Computed values

r2SCAN+U gives ScV2O4 (space group I41/amd) a shear modulus G of 51 GPa and a tensile modulus of 140 GPa. DD-r2SCANH with spin-orbit coupling predicts that MgZnSnO4 (space group #74) has a calculated band gap of 5.3 eV. HSE gives Bi3SbSe6 (space group #160) a calculated band gap of 0.7 eV. r²SCAN gives Ti3GaC4 (space group Pm-3m) a superconducting gap variation across the Fermi surface (r2SCAN, SOC-corrected where applicable) of 112 %, a London magnetic penetration depth of the defect-free crystal (r2SCAN plus any SOC correction) of 47 nm, a r2SCAN superconducting coherence length in the clean limit, including any spin-orbit correction of 870 nm, a λep⟨(ħω)²⟩ in r²SCAN, including any correction for spin–orbit coupling of 724 meV², a logarithmic average phonon frequency ω_log in r2SCAN, including any spin-orbit correction of 31.6 meV and a Bc(0 K) of 6 mT. r²SCAN gives Sc3Se4 (space group R-3m) a mass per unit volume of 4.52 g/cc, an energy above the lowest-energy combination of other phases of 99 meV per atom, a crystal binding energy relative to isolated atoms of 5.04 eV atom⁻¹ and a DOS at EF of 0.31 per eV per atom. r²SCAN predicts that Ti4ZnIn3 (space group #123) (spin-restricted) has an atomic volume of 18 Å^3/atom. r²SCAN predicts that Co(C6H6O2N4S)2(NO3)2 (space group #2) has a 1/α at 30.4 nm (TDDFT) of 25.0 nm, a 1/α at 58.4 nm (TDDFT) of 9.6 nm, a TDDFT reflectance at 30.4 nm of 0.68 % and a TDDFT reflectance at 58.4 nm of 7.34 %. r²SCAN predicts that κ-phase Hf9W4Co has a ρλ product of 27.4 10⁻¹⁶ Ω m², a best-axis ρλ product of 16.9 10⁻¹⁶ Ω m², a ρλ figure of merit along the least favorable axis of 39.8 10⁻¹⁶ Ω m² and a transport spin polarization (negative if minority spins dominate) of 0.00 %. r²SCAN predicts that the (210) facet of SrOsO3 (space group #62) has a work function Φ of 4.1 eV. strained cells' levels (r2SCAN, without spin-orbit coupling) predicts that Sr4SeS3 (space group #12) has a CBM deformation potential E_def of 4.0 eV. isotropic Eliashberg theory in r2SCAN gives Nb4SiC3 (space group #194) a r2SCAN-based isotropic Migdal–Eliashberg critical temperature corrected for spin-orbit interaction where applicable of 10.5 K. r2SCAN, with independent particles predicts that Sc4Zn3In (space group #166) has a thin-film extinction coefficient (k) at λ = 365 nm of 2.35 and a refractive index n of the film at 365 nm of 2.15. r2SCAN+rVV10 predicts that Na2ZnSiO4 (space group Pc) has a wavenumber of the lowest optical phonon at the Γ point of 100 1/cm and a highest zone-centre vibrational frequency including the LO shift of 991 1/cm. Boltzmann equation in r2SCAN+U gives alpha-manganese sulphate (remark: without scattering by spins) a ratio of the largest to the smallest principal lattice thermal conductivity at 300 K in r2SCAN with a Hubbard U correction of 1.59, a r2SCAN+U phonon thermal conductivity at 300 K in the direction of poorest heat conduction of 3.13 W/(m K) and a Tr(κph)/3 at 300 K from the phonon Boltzmann equation at the r2SCAN+U level of 3.91 W/(m K). r²SCAN gives Ni2P (dinickel phosphide) (space group #189) a shear modulus G of 44 GPa and a tensile modulus of 122 GPa. r²SCAN gives NbVC2 (space group #166) an α_sol (flat surface) of 42 %, a T_vis (daylight, 200 nm thick film) of 0.00 %, a localized surface plasmon resonance quality factor −ε1/ε2 at 555 nm of 0.00, a reflectance at 555 nm of 47 % and a reflectance difference between polarizations at 555 nm of 6 points. r²SCAN gives LuAuO2 (space group #166) a mass per unit volume of 10.74 g/cc, an energy above the lowest-energy combination of other phases of 58 meV per atom and a crystal binding energy relative to isolated atoms of 5.78 eV atom⁻¹. r2SCAN+rVV10 gives Sn2SeS (space group #26) an atomic volume of 26 Å^3/atom. HSE06+D3 gives Cs2S3 (dicesium trisulfide) (space group #36) a net magnetization of 0.0 μ_B/atom. AMSET (on r2SCAN's bands) predicts that KC2N3 (potassium dicyanamide) (space group #14) has a μn (photodiode) of 0.1 cm2/V·s and a μh (photodiode) of 0.1 cm2/V·s. Meep, on r2SCAN gives Ti4WC5 (space group #166) a photomask dense-line image contrast of 94.9 % and a mask ΔBF between two pitches of 6.2 nm. r2SCAN, for one domain at 0 K gives Ca3VO6 (space group #36) a magnitude of d33 along [001] of 0.0 pC/N. PBEsol, with HSE06's band energies gives I-copper tungsten sulfide a percentage of n-type resistivity due to acoustic-phonon scattering, rounded to the nearest 5% of 40 %, an electron momentum scattering time of 46 fs, a mobility of electrons along the most favourable axis, calculated with full matrix elements of 59 cm2/V·s, an abs(S) at ne = 10¹⁸ cm⁻³ (same model) of 530 μV K⁻¹, a HSE06 electron DOS effective mass of 2.16 m0 and an electron mobility μe parallel to the basal plane of 59 cm2/V·s. r²SCAN gives the (011) facet of Na2Ga2GeS6 (space group #43) a surface formation energy of 0.4 J/m². r2SCAN+rVV10 predicts that ThSi2-type yttrium disilicide (space group #141) has an atomic volume of 19 Å^3/atom. When YSi2 (P6/mmm) is measured, the volume is 17.53 Å³/atom (diffraction). r²SCAN gives La8Ru3Ir2 (space group #12) a calculated band gap of 0.0 eV. r²SCAN gives WRh2Zn (space group Fm-3m) a ΔEf of -0.1 eV atom⁻¹. r²SCAN predicts that gamma′-tetrairon mononitride has a shear modulus G of 20 GPa and a tensile modulus of 58 GPa. In experiments on Fe4N (Pm-3m), the Young's modulus is 159 GPa (γ'). r²SCAN predicts that CrGa2 (space group C2/c) (wavelength: 633, thickness: 10) has a smallest principal value of ħω_p of 2.11 eV, an intermediate-to-maximum principal plasma frequency ratio of 0.92, a reflectance at 633 nm of 59 %, a localized surface plasmon resonance quality factor −ε1/ε2 at 633 nm of 0.00, a lightness index L* of 80 and an a* of 1. r2SCAN+rVV10 gives InSbTe3 (space group #11) (temperature: 300) (remark: without scattering by electrons) a vdW-corrected r2SCAN phonon thermal conductivity κph in the direction of best heat conduction at 300 K of 1.7 W/(m K), an isotopically pure average lattice thermal conductivity at 300 K (r2SCAN, BTE) of 1.20 W/(m K), a lattice contribution to the thermal conductivity along a at 300 K (Boltzmann transport, r2SCAN functional) of 1.44 W/(m K), a b-axis lattice thermal conductivity at 300 K from the Boltzmann transport equation with r2SCAN of 1.65 W/(m K) and a c-axis κ_lat at 300 K from first-principles Boltzmann transport (r²SCAN) of 0.51 W/(m K). vdW-DF-cx gives ScTe5 (space group #63) a net magnetization of 0.0 μ_B/atom. r²SCAN predicts that the (0001) facet of PuNi3-type YIr3 has a surface formation energy of 2.2 J/m².